When RbNaCuI3 [Cmcm, No. 63] is calculated with r2SCAN+rVV10 (remark: without LO-TO splitting), the top optical phonon is 182 cm⁻¹.
We ran r²SCAN on sodium orthoniobate [Pmn2_1, No. 31] (remark: without LO-TO splitting) and found that its top optical phonon is 818 cm⁻¹.
When monosodium phosphoramidate [P6_3, No. 173] is calculated with r²SCAN (remark: without LO-TO splitting), the top optical phonon is 3088 cm⁻¹.
When CaMgF4 [Cmc2_1, No. 36] is calculated with r²SCAN (remark: without LO-TO splitting), the top optical phonon is 590 cm⁻¹.
When MgHfF6 [R-3, No. 148] is calculated with r2SCAN+rVV10 (remark: without LO-TO splitting), the top optical phonon is 645 cm⁻¹.
Measurements on BP (F-43m) find a highest zone-centre phonon of 794 cm⁻¹ (zinc blende, 300 K, Raman scattering). We ran r²SCAN on zinc-blende BP [F-43m] (remark: without LO-TO splitting) and found that its top optical phonon is 819 cm⁻¹.
When Na2Te4O11 [Imm2, No. 44] is calculated with r²SCAN (remark: without LO-TO splitting), the top optical phonon is 784 cm⁻¹.
Measurements on Ca3WO6 (P21/c) find a highest zone-centre phonon of 810 cm⁻¹ (polycrystal, Raman). We ran GGA-PBEsol on tricalcium tungstate [R3, No. 146] (remark: without LO-TO splitting) and found that its top optical phonon is 790 cm⁻¹.
When NaLi2Sb [F-43m, No. 216] is calculated with r²SCAN (remark: without LO-TO splitting), the top optical phonon is 279 cm⁻¹.
We ran r²SCAN on K2NbO3(OH) [P1, No. 1] (remark: without LO-TO splitting) and found that its top optical phonon is 3761 cm⁻¹.
When ScB3O6 [Ibam] is calculated with r2SCAN+rVV10 (remark: without LO-TO splitting), the top optical phonon is 1429 cm⁻¹.
When NbO2(ClO2) [Cc, No. 9] is calculated with r2SCAN+rVV10 (remark: without LO-TO splitting), the top optical phonon is 970 cm⁻¹.